With hybrid DFT (HSE06), we obtain for SnSe₂ (I4̄2d) (ε_[110] = -3%, uniaxial) (remark: without LO-TO splitting) a top optical phonon of 247 cm-1.
Calculations on AgPt₂Zr (P4/mmm) with rev-vdW-DF2 (remark: doubtful: it includes the strain energy of another functional's geometry) yield an energy of formation of -0.74 eV/atom.
Calculations on PtHfSSe₃ (P3m1) (+4.5% biaxial (0001) strain at constant perpendicular cell length) with LDA (VWN) yield a calculated smallest direct gap of 0.843 eV.
Calculations on Ba2Rh2Al (R-3m) with MVS yield a density of states within about 0.2 eV of the Fermi level of 0.545 states/eV per atom.
Calculations on TiZn2Ga (P4/mmm) with HSE12s+SOC yield a density of states within about 0.2 eV of the Fermi level of 0.304 states/eV per atom and a mean Fermi velocity of 6.451 10⁵ m/s.
With TASK, we obtain for GaNbO4 (Cmcm) (remark: doubtful) a mean electron mass of 3.06 m_e.
Calculations on Rh₃Ca₂ (Immm) with PET-OMat-S (machine-learned potential) yield a shear modulus (Hill average) of 26.60 GPa, a Young's modulus (Hill average) of 72.39 GPa, a Poisson's ratio (Hill average) of 0.361, a longitudinal speed of sound in a polycrystal of 4.405 km/s, a transverse speed of sound in a polycrystal of 2.057 km/s and an elastic Debye temperature of 251.8 K.
Experiment gives SnO2 (P42/mnm) a volume of 11.97 Å³/atom (diffraction). Calculations on SnO₂ (P1) with PET-OMat-S (machine-learned potential) yield a volume of 27.6 Å³/atom.
With hybrid DFT (HSE06), we obtain for MoSnS₄ (Cm) (remark: doubtful: it includes the strain energy of another functional's geometry) an energy of formation of -0.29 eV/atom.
Calculations on CoRhYP₂ (I4̄m2) (keeping the CaRhCoP₂ lattice) with SevenNet-0 (machine-learned potential) (remark: without LO-TO splitting) yield a top optical phonon of 352 cm-1.
With SCAN+rVV10, we obtain for K3InNb2O8 (P-3m1) a mean electron mass of 0.94 m_e.
With DFT-PBEsol, we obtain for FeNi4 (Immm) (+1.5% biaxial strain in the (100) plane) a volume of 10.8 Å³/atom.
With DFT (r2SCAN), we obtain for In₂Er₂S (R3̄m) a volume of 26.8 Å³/atom.
With DFT-PBEsol, we obtain for Zn₃MgSe₄ (P4̄3m) a mean electronic relative permittivity of 6.649, a mean lattice thermal conductivity at 300 K of 11.72 W/(m K), a mean lattice thermal conductivity at 300 K with a single isotope of each element of 12.20 W/(m K), a long-wavelength refractive index (mean over directions) of 2.579 and a birefringence (extraordinary less ordinary index) of 0.000.
With PBEsol+D3(BJ), we obtain for GaGe₂Sb (I4̄2d) a density of states within about 0.2 eV of the Fermi level of 0.037 states/eV per atom.
Experiment gives unstrained MnCo2Sn (L2_1, Fm-3m) an ordered moment of 4 μB (for Mn). Calculations on MnCo2Sn (Fm-3m) (-3% biaxial strain in the (001) plane) with PBEsol+SOC yield a density of states within about 0.2 eV of the Fermi level of 0.352 states/eV per atom, a largest spin moment on one atom of 3.128 μB and a largest orbital moment on one atom, in size of 0.032 μB.